## triclinic Ge2H3NaO5 in P1
HSE06 results
remark: without LO-TO splitting
ω_max(Γ): 3767 1/cm

## Y3Fe2Mg in P4/mmm
HSE06 results
remark: doubtful: it relaxed to a cell whose proportions differ from the given one's by over 8%; without LO-TO splitting
ω_max(Γ): 219 1/cm

## AuBiS2 in R-3m
PET-OMAD-S (machine-learned potential) results
remark: without LO-TO splitting
ω_max(Γ): 394 1/cm

## orthorhombic Pd2V in Immm
MEAM (force field) results
remark: without LO-TO splitting
ω_max(Γ): 247 1/cm

## LuTaO4 in P2/c
r2SCAN results
remark: without LO-TO splitting
ω_max(Γ): 821 1/cm

## AgAlO2 in P63/mmc, +2% uniaxial strain along [0001]
PBEsol+D3(BJ) results
remark: without LO-TO splitting
ω_max(Γ): 785 1/cm
lab value: unstrained AgAlO2 (3-layer polytype, R-3m): highest zone-centre phonon = 711 cm⁻¹ (powder, Raman)

## trigonal Ga3Ge3S2Sb3Se in P31m, uniaxial [11-20] strain of +1%
MACE-MPA-0+D3(BJ) (machine-learned potential) results
remark: without LO-TO splitting
ω_max(Γ): 241 1/cm

## tetragonal AgCu3Pt2 in P4/mmm
PBEsol results
remark: without LO-TO splitting
ω_max(Γ): 235 1/cm

## trigonal BaF6VZn in P312
HSE06 results
remark: without LO-TO splitting
ω_max(Γ): 429 1/cm

## rhombohedral Al7AsN2P4 in R3m
PBEsol results
remark: without LO-TO splitting
ω_max(Γ): 706 1/cm

## rhombohedral Cl6CsInK2 in R3
PBEsol results
remark: without LO-TO splitting
ω_max(Γ): 261 1/cm

## monoclinic Mg4STe3 in Cm
r2SCAN results
remark: without LO-TO splitting
ω_max(Γ): 326 1/cm